When hexagonal NaBeP [P-6m2, #187] is calculated with AM05, the lowest Γ-point phonon frequency excluding acoustic modes (imaginary reported as negative) is 145.6 cm⁻¹. We ran vdW-DF3-opt2 on hexagonal AgCu [P6_3/mmc, #194] (with the lattice vectors of SnCu) and found that its density of states within about 0.2 eV of the Fermi energy is 0.301 states/eV per atom and its average vF is 7.974 10⁵ m/s. We ran SevenNet-0 (machine-learned potential) on monoclinic Sr5Te3SSe [Cm, #8] and found that its isotropic shear modulus μ (Hill approximation) is 18.22 GPa, its VRH-averaged elastic modulus E is 46.47 GPa, its maximum zone-centre vibrational frequency of the computational cell is 178.8 cm⁻¹, its enthalpy of mixing ΔH_mix from the C2/m end members Sr5S4Se and Sr5Te4Se is 15.98 meV/atom, its νH is 0.276 and its longitudinal sound velocity vl (polycrystalline) is 3.630 km s⁻¹. We ran BEEF-vdW on rhombohedral Mg2Be3S2Se3 [R3m, #160] and found that its hole effective mass (harmonic mean over directions) is 0.680 m_0. We ran GGA-PBEsol on rhombohedral RbBaSrO6Br [R3m, #160] (with the lattice vectors of RbBaSrO6I) (remark: without LO-TO splitting) and found that its highest Γ-point phonon frequency is 598 cm⁻¹. We ran AM05 on cubic ScTiW4 [F-43m, #216] (remark: doubtful: it includes the strain energy of another functional's geometry) and found that its heat of formation is 0.08 eV/atom. We ran HSE on tetragonal Ni2CuAl [I4/mmm, #139] (ε_biax = -0.5% in the (001) plane) and found that its density of states within about 0.2 eV of the Fermi energy is 0.212 states/eV per atom, its average vF is 10.23 10⁵ m/s, its total energy per atom referenced to zero strain is 0.218 meV/atom and its average of the two in-plane principal stresses (tension taken as positive) is -0.706 GPa. We ran GGA-PBEsol on tetragonal Zr4GaSi [I422, #97] and found that its second-order elastic constant C33 is 226.4 GPa, its second-order elastic constant C44 is 101.1 GPa, its νH is 0.240, its longitudinal sound velocity vl (polycrystalline) is 5.861 km s⁻¹, its polycrystalline shear wave velocity is 3.426 km s⁻¹ and its Debye temperature ΘD from the average sound velocity is 421.9 K. When Ge3Si [R3m] is calculated with GGA-PBEsol, the volume is 22.0 Å³ per atom. When Zn3Mg [P63/mmc] is calculated with r²SCAN, the density of states within about 0.2 eV of the Fermi energy is 0.220 states/eV per atom. When MgHg3SSe2Te [Cm] (-1.2% biaxial strain in the (100) plane) is calculated with SevenNet-l3i5+D3(BJ) (machine-learned potential), the total energy per atom referenced to zero strain is 1.783 meV/atom and the average of the two in-plane principal stresses (tension taken as positive) is -0.825 GPa. When tetragonal Ca2RhCuN [P4/mmm, #123] is calculated with r2SCAN+D3(BJ)-ATM, the heat of formation is -0.50 eV/atom. We ran HSE on ZnMoN2 [P63/mmc] (-0.75% biaxial strain in the (10-10) plane) (remark: without LO-TO splitting) and found that its highest Γ-point phonon frequency is 787 cm⁻¹. When hexagonal LaPtZn [P-6m2, #187] is calculated with optB88-vdW (remark: without LO-TO splitting), the highest Γ-point phonon frequency is 210 cm⁻¹. We ran HSE on monoclinic Ti10CdIn [C2/m, #12] and found that its volume is 17.7 Å³ per atom. When cubic Ca2Br3F [Pn-3m, #224] is calculated with r2SCAN+D3(BJ)-ATM, the heat of formation is -2.64 eV/atom. We ran HSE on Cd2HgZn3S6 [P3m1] and found that its calculated smallest valence-to-conduction band gap at the same k-point is 1.863 eV. When beta-cristobalite AlPO4 [F-43m, #216] is calculated with SCAN, the calculated smallest valence-to-conduction band gap at the same k-point is 5.995 eV. We ran r²SCAN on orthorhombic Mg3CdO4 [Imm2, #44] and found that its hole effective mass (harmonic mean over directions) is 2.023 m_0. When rhombohedral MgZn3Te4 [R3m, #160] is calculated with HSE, the calculated smallest valence-to-conduction band gap at the same k-point is 2.228 eV. Experimentally, MgZn3Te4 (alloy, F-43m) has a band gap of 2.4 eV (UV-vis-NIR transmittance). When tetragonal LaYSbN2 [I4mm, #107] is calculated with r²SCAN, the heat of formation is -0.91 eV/atom. We ran DFT-LDA on monoclinic Ca3Mg3N4 [C2, #5] and found that its volume is 14.7 Å³ per atom. When tetragonal AlBP2 [P-4m2, #115] (ε_biax = +0.5% in the (001) plane) is calculated with r²SCAN, the calculated energy band gap is 1.02 eV. When tetragonal ScSnTe [P4/nmm, #129] (under biaxial strain of +1% in the (001) plane, other dimensions fixed) is calculated with DFT-LDA (remark: without LO-TO splitting), the highest Γ-point phonon frequency is 197 cm⁻¹. We ran r²SCAN on trigonal MgZnO2 [P3m1, #156] (ε_biax = +1% in the (0001) plane) and found that its total energy per atom referenced to zero strain is 1.476 meV/atom and its average of the two in-plane principal stresses (tension taken as positive) is 1.964 GPa. When tetragonal ZrTiGe2Sb2 [P4mm, #99] is calculated with GGA-PBEsol, the second-order elastic constant C33 is 223.0 GPa, the second-order elastic constant C44 is 89.42 GPa, the orientationally averaged unscreened plasma frequency is 4.015 eV, the ħω_p,ab is 4.657 eV, the direction-averaged ρλ is 18.31 10⁻¹⁶ Ω m² and the basal-plane ρλ is 13.67 10⁻¹⁶ Ω m². We ran GW (G₀W₀@PBEsol) on rhombohedral AlTe [R-3m, #166] (ε_biax = -0.75% in the (0001) plane) and found that its calculated energy band gap is 1.68 eV. We ran rSCAN on orthorhombic Sc2Se2Te [Immm, #71] and found that its calculated smallest valence-to-conduction band gap at the same k-point is 1.515 eV. We ran PET-OMat-S (machine-learned potential) on tetragonal MgSO4 [I-4, #82] (+1% uniaxial strain parallel to [001]) and found that its total energy per atom referenced to zero strain is 0.100 meV/atom and its uniaxial stress (tension positive) is 0.182 GPa. We ran r²SCAN on hexagonal VTe2 [P-6m2, #187] (ε_biax = +1% in the (0001) plane) and found that its magnetization M is 0.33 μB/atom. When orthorhombic Si3C [Imm2, #44] (ε_biax = -4.5% in the (001) plane) is calculated with vdW-DF3-opt2, the density of states within about 0.2 eV of the Fermi energy is 0.241 states/eV per atom, the total energy per atom referenced to zero strain is 39.10 meV/atom and the average of the two in-plane principal stresses (tension taken as positive) is -8.863 GPa. We ran GGA-PBEsol on cubic perovskite CsMgCl3 [Pm-3m, #221] and found that its volume is 25.4 Å³ per atom.